DFT results

Formula; Symmetry; System; Method; Remark; Result; measured
tetragonal TiV; I4_1/amd; -; MACE-MPA-0 (machine-learned potential); -; lowest optical-branch frequency at the BZ center (negative for an imaginary mode) -137.5 cm^-1; -
GeSi7; P-43m; -0.75% biaxial strain in the (001) plane; GFN1-xTB (tight binding); without LO-TO splitting; highest phonon wavenumber at q = 0 (without LO–TO splitting) 446 cm^-1; -
monoclinic NaAg4I5; C2/m; -; PBE; doubtful; electron effective mass m* 0.34 m_e; -
hexagonal Ge3Sn3N8; P-6; -; MACE-MPA-0 (machine-learned potential); without LO-TO splitting; highest phonon wavenumber at q = 0 (without LO–TO splitting) 729 cm^-1; -
hexagonal Pd8Pb3Si; P-6m2; in the unit cell of Pd8Ge3Si; r2SCAN; -; density of states within about 0.4 eV of the Fermi energy 0.335 states/eV per atom; -
orthorhombic KLaHf2O6; Amm2; -; PBEsol; -; hole effective mass (harmonic mean over directions) 1.329 m_e; -
orthorhombic Ta2NbAsO10; Amm2; -1.5% (001) biaxial strain; HSE06@PBE; -; theoretical min. direct gap 5.252 eV; -
monoclinic WTaAl6; C2/m; -; PBE; -; "density ρ 7.016 g/cc; average nearest-neighbour interatomic distance 2.707 angstrom; unit cell dimension a 9.252 angstrom; lattice constant b 3.886 angstrom; cell parameter along the c axis 7.606 angstrom; β angle of the conventional unit cell 114.3 deg"; -
tetragonal In2PAs; P-4m2; -; PET-OMat-S (machine-learned potential); without LO-TO splitting; highest phonon wavenumber at q = 0 (without LO–TO splitting) 281 cm^-1; -
Ga2B3P5; Imm2; -2.4% uniaxial strain along [001]; PET-OMAD-S+D3(BJ) (machine-learned potential); -; "ΔE vs. the undeformed cell 4.433 meV per atom; uniaxial stress (tension positive) -4.103 GPa"; -
Zr2AgC; P63/mmc; -; LDA; -; cell volume per atom 16.3 Å3/atom; -
monoclinic Hf2Ta3WC6; Cm; +2% (001) biaxial strain; PBE; -; theoretical electronic band gap 0.00 eV; -
Co2Pd; I4/mmm; -; LDA; -; net spin moment 1.21 μB/atom; -
monoclinic W2Mo2S7Se; Pm; -0.8% (001) biaxial strain; PBE+D3(BJ); doubtful; electron effective mass m* 0.70 m_e; -
hexagonal WMoS2Se2; P-6m2; +2.4% (0001) biaxial strain; MACE-MPA-0+D3(BJ) (machine-learned potential); without LO-TO splitting; highest phonon wavenumber at q = 0 (without LO–TO splitting) 440 cm^-1; -
trigonal InB2N3; P3m1; uniaxial strain ∥ [0001]: -3.6%; PET-MAD-S 1.6+D3(BJ) (machine-learned potential); -; cell volume per atom 8.6 Å3/atom; -
rhombohedral SnSi7C8; R3m; uniaxial strain ∥ [11-20]: +1%; GFN1-xTB (tight binding); doubtful; electron effective mass m* 0.71 m_e; -
trigonal Ca3SnNb2O9; P-3m1; -; PBEsol; doubtful; hole effective mass (harmonic mean over directions) 2.941 m_e; -
orthorhombic GeSiO4; C222_1; under uniaxial strain of +2% in the [001] direction, other dimensions fixed; PBEsol; -; electron effective mass m* 0.53 m_e; -
orthorhombic W6Mo; Fmmm; +2% equibiaxial strain in (010), other strain components zero; r2SCAN; -; theoretical electronic band gap 0.00 eV; -
tetragonal Ga2Al3As5; I-4m2; -1.6% (001) biaxial strain; r²SCAN+D3(BJ); -; electron effective mass m* 0.34 m_e; -
cubic PbVO3; Pm-3m; AFM, alternating (111) planes; r2SCAN; doubtful: it includes the strain energy of another functional's geometry; energy difference E − E_FM (reference initialized as FM) 95.18 meV per V atom; -
zinc-blende GaN; F-43m; at 10 GPa; PBEsol; -; cell volume per atom 10.8 Å3/atom; GaN (P63mc) at ambient pressure: volume 11.52 Å³/atom (diffraction)
antiperovskite Sr3NP; Pm-3m; -; MACE-MPA-0 (machine-learned potential); -; "isotropic aggregate V_P 4.301 km/s; polycrystalline transverse sound velocity 2.476 km/s; elastic Debye temperature θ_D 275.6 K"; -